Computed values

- TaAu (space group P4/mmm): WC atomic volume 17.0 A^3/atom
- GaB3Sb2As2 (space group Cm), +2% uniaxial strain along [010]: SOGGA atomic volume 17.7 A^3/atom
- Co2LiNaO4 (space group R-3m), 2 + 2 superlattice: PET-MAD-S 1.6+D3(BJ) (machine-learned potential) atomic volume 8.5 A^3/atom
- Pt3Cu2 (space group R-3m), at 12 GPa: HSE06 hybrid DFT atomic volume 13.3 A^3/atom
- GaCuSTe (space group I2_12_12_1): PET-OMAD-S (machine-learned potential) atomic volume 22.3 A^3/atom
- CeNaSe2 (space group R-3m): r2SCAN meta-GGA atomic volume 28.0 A^3/atom
- Ag5Pd (space group Cmmm), +1.6% biaxial strain in the (100) plane: r2SCAN+D3(BJ)-ATM atomic volume 16.7 A^3/atom
- BaSb2Bi (space group C2/m): DFT (PBEsol) atomic volume 35.0 A^3/atom
- Ga3In2As4Sb (space group Cm): r2SCAN meta-GGA atomic volume 26.1 A^3/atom
- Pd3Si2 (space group R-3m), +2.4% biaxial strain in the (0001) plane: DFT (PBEsol) atomic volume 14.5 A^3/atom
- ZrBaO3 (space group R-3): DFT-LDA atomic volume 15.7 A^3/atom; vs experiment: ZrBaO3 (Pm-3m): volume 14.73 Å³/atom (diffraction)
- PtSnTiS6 (space group R3), at 4 GPa: rev-vdW-DF2 atomic volume 19.1 A^3/atom
- BaSiClF5 (space group I4mm): DFT-LDA atomic volume 20.5 A^3/atom
- Zr3Ti3AgIn (space group R3): SevenNet-l3i5 (machine-learned potential) atomic volume 20.0 A^3/atom
- Mo4W3Nb2 (space group P-3m1), -1% biaxial strain in the (0001) plane: HISS atomic volume 15.8 A^3/atom
- Al2NP (space group Pmc2_1): WC atomic volume 14.9 A^3/atom
- MgZn3Se2Te2 (space group P3m1): PET-MAD-S 1.6 (machine-learned potential) atomic volume 26.7 A^3/atom
- InSnRbBr5Cl (space group P1): DFT (PBEsol) atomic volume 37.3 A^3/atom
- FeYSr2O6 (space group Fm-3m): DFT (PBEsol) (remark: not the ground state) atomic volume 12.8 A^3/atom
- hexagonal ZnS, -1% biaxial strain in the (10-10) plane: vdW-DF-cx atomic volume 19.7 A^3/atom; vs experiment: unstrained ZnS (P63mc): volume 19.81 Å³/atom (diffraction)
- FeB (space group P-6m2), +1.5% biaxial strain in the (11-20) plane: r2SCAN meta-GGA atomic volume 8.2 A^3/atom; vs experiment: unstrained FeB (Pnma): volume 8.23 Å³/atom (300 K, diffraction)
- RhCoTa10 (space group I4/mmm): PET-OMat-S (machine-learned potential) atomic volume 17.3 A^3/atom
- AlIn3P3As (space group Cm): DFT (PBEsol) atomic volume 24.7 A^3/atom
- Cd5SSe3Te (space group R3m), at 2 GPa: HSE06 hybrid DFT atomic volume 28.4 A^3/atom